NaScO$_{2}$(0001) on a hexagonal GaN(0001)A substrate by r2SCAN+rVV10 with HSE06 band edges → valence-band offset (NaScO$_{2}$ minus GaN) -1.99 eV, conduction-band offset (NaScO$_{2}$ minus GaN) 0.598 eV
AlF$_{3}$(10$\bar{1}$4) on an AlP(110) substrate by r2SCAN+rVV10 with HSE06 band edges → valence-band offset (AlF$_{3}$ minus AlP) -6.65 eV, conduction-band offset (AlF$_{3}$ minus AlP) 1.83 eV
Be3Ga8GeSi2B2As16 in P-4 by r2SCAN meta-GGA → strain ε of the best symmetry-retaining coincidence lattice with Si(001) 0.0 %, smallest commensurate supercell area on Si(001) with at most 2% strain 30 Å², misfit strain ε on Si(001) (optimal simple match with symmetry preserved) 0.0 %, misfit strain for the best simple lattice match to Si(001) 0.0 %
Ba3 O2 Te1 in I4/mmm, No. 139 by r2SCAN meta-GGA → cell volume per atom 29.0 Å³/atom
Ima2 Ba2In2O5(100) on F-43m AlSb(100) by r2SCAN+rVV10 with HSE06 band edges → valence-band offset (Ba$_{2}$In$_{2}$O$_{5}$ minus AlSb) -1.18 eV, conduction-band offset (Ba$_{2}$In$_{2}$O$_{5}$ minus AlSb) -0.556 eV
WC(10$\bar{1}$0)/Rh(110) junction by r2SCAN+rVV10 → work per unit area to separate the interface into two free surfaces 4.68 J m⁻², shortest nearest-neighbour distance across the interface 1.94 Å, contact potential difference (CPD) 0.922 eV
O12 Pb1 Sn1 Ta2 Y2 in P2/c, No. 13 by a fit to the RPA's screening (on r2SCAN's bands) → screening wavenumber 1.41 Å⁻¹
ideal β-cristobalite SiO$_{2}$(111) surface by r2SCAN meta-GGA (remark: may be polar) → surface energy σ 2.57 J m⁻²; vs measured: SiO2 (phase not stated): mean surface energy 0.287 J/m² (surface free energy in vacuo)
SrF$_{2}$(111)/CaMg$_{2}$Sb$_{2}$(0001) junction by r2SCAN+rVV10 → work per unit area to separate the interface into two free surfaces 0.604 J m⁻², shortest nearest-neighbour distance across the interface 1.98 Å, interface dipole barrier -0.408 eV
Bi1 Hf2 In1 O8 in P2, No. 3 by DFT (PBEsol) → cell volume per atom 12.6 Å³/atom
AuBr(001) on a monoclinic ZrO$_{2}$(111) substrate by r2SCAN+rVV10 with HSE06 band edges → valence-band offset (AuBr minus ZrO$_{2}$) 1.80 eV, conduction-band offset (AuBr minus ZrO$_{2}$) -0.898 eV
AuSn(0001)/MoO$_{3}$(100) junction by r2SCAN+rVV10 (remark: this method failed a lab check: work of separation) → work per unit area to separate the interface into two free surfaces 0.738 J m⁻²
ZnSiAs$_{2}$(110) on a Ga$_{2}$AsP(100) [zincblende (110)] substrate by r2SCAN+rVV10 with HSE06 band edges → valence-band offset (ZnSiAs$_{2}$ minus Ga$_{2}$AsP) 0.0441 eV, conduction-band offset (ZnSiAs$_{2}$ minus Ga$_{2}$AsP) -0.0218 eV
YB$_{6}$(110)/BAs(110) junction by r2SCAN+rVV10 → shortest nearest-neighbour distance across the interface 1.71 Å, interface dipole barrier 0.606 eV
Na$_{2}$Te(111)/MgTe(10$\bar{1}$0) junction by r2SCAN+rVV10 → work per unit area to separate the interface into two free surfaces 0.364 J m⁻², shortest nearest-neighbour distance across the interface 2.94 Å, interface dipole barrier -1.92 eV
Ar(111) on a Mg$_{2}$Sn(111) substrate by r2SCAN+rVV10 with HSE06 band edges → valence-band offset (Ar minus Mg$_{2}$Sn) -7.95 eV, conduction-band offset (Ar minus Mg$_{2}$Sn) 2.42 eV
Ag(001) coating on LiTaO$_{3}$(10$\bar{1}$0) by r2SCAN+rVV10 with HSE06 band edges → Schottky barrier height for electrons 1.49 eV
TiO$_{2}$(112) [I4$_{1}$/amd]/CdP$_{2}$(100) junction by r2SCAN+rVV10 → work per unit area to separate the interface into two free surfaces 0.602 J m⁻², shortest nearest-neighbour distance across the interface 2.39 Å, interface dipole barrier 0.632 eV
MgS(100) on a SrWO$_{4}$(112) substrate, fit 2 by r2SCAN+rVV10 with HSE06 band edges → valence-band offset (MgS minus SrWO$_{4}$) 2.80 eV, conduction-band offset (MgS minus SrWO$_{4}$) 0.687 eV
Au(111)/ScTaO$_{4}$(010) junction by r2SCAN+rVV10 (remark: this method failed a lab check: work of separation) → work per unit area to separate the interface into two free surfaces 0.661 J m⁻²
NaCl(110)/SiGe(110) junction by r2SCAN+rVV10 → work per unit area to separate the interface into two free surfaces 0.678 J m⁻², shortest nearest-neighbour distance across the interface 2.46 Å, interface dipole barrier -1.92 eV
hexagonal Ti$_{5}$Si$_{3}$ by r2SCAN meta-GGA → bulk modulus B$_{0}$ 148 GPa; vs measured: bulk modulus 140 GPa (single crystal, Hill average of elastic constants measured by resonance)
Pt(111)/BaHI(001) junction by r2SCAN+rVV10 (remark: this method failed a lab check: work of separation) → work per unit area to separate the interface into two free surfaces 0.772 J m⁻²
P1 Zr3(201) surface in Pnma, No. 62 by r2SCAN meta-GGA → surface energy σ 1.85 J m⁻²
NaSbO$_{3}$/PbTiO$_{3}$ heterojunction grown on CaZr$_{0.5}$Ge$_{0.5}$O$_{3}$(001) by a dielectric-dependent hybrid + SOC → valence-band offset (NaSbO$_{3}$ minus PbTiO$_{3}$) -2.17 eV, calculated E$_{g}$(NaSbO$_{3}$) 3.59 eV, calculated E$_{g}$(PbTiO$_{3}$) 2.32 eV
Hf2 Os1 Zn1 in Fm$\bar{3}$m, No. 225 by DFT (PBEsol) → ρ$_{calc}$ 14.81 g/cm³, energy above the convex hull of competing phases 77 meV/atom, density of states at the Fermi energy 0.46 per eV per atom
Al1 O4 W1 in C2/m, No. 12, partner: Ni(111) by a learned potential, on a structure that it relaxed and DFT didn't → MLIP work of adhesion W$_{ad}$ with Ni(111) (MLIP-relaxed structure, no DFT relaxation) 1.03 J m⁻², wetting ratio with Ni(111) from a machine-learned potential (structure relaxed with that potential, not with DFT) 0.22, ML-potential excess energy per unit area of the interface with Ni(111) (relaxed with the same potential only, not with DFT) 2.51 J m⁻²
MgAl$_{2}$C$_{2}$(0001)/SnWO$_{4}$(010) junction by r2SCAN+rVV10 → work per unit area to separate the interface into two free surfaces 0.329 J m⁻², shortest nearest-neighbour distance across the interface 2.91 Å, interface dipole barrier -0.307 eV
WN(10$\bar{1}$0)/CaS(100) junction, fit 2 by r2SCAN+rVV10 → shortest nearest-neighbour distance across the interface 2.99 Å, interface dipole barrier 0.129 eV
ZrSiO$_{4}$(100) on a Si(111) substrate by r2SCAN+rVV10 with HSE06 band edges → valence-band offset (ZrSiO$_{4}$ minus Si) -4.85 eV, conduction-band offset (ZrSiO$_{4}$ minus Si) 0.529 eV
Cmcm Nb2B3(010) on P42/mnm ZnF2(110) by r2SCAN+rVV10 (remark: this method failed a lab check: work of separation) → work per unit area to separate the interface into two free surfaces 1.61 J m⁻²
P63/mmc Tl(10-11) on R-3m CdCl2(0001) by r2SCAN+rVV10 (remark: this method failed a lab check: work of separation) → work per unit area to separate the interface into two free surfaces 0.272 J m⁻²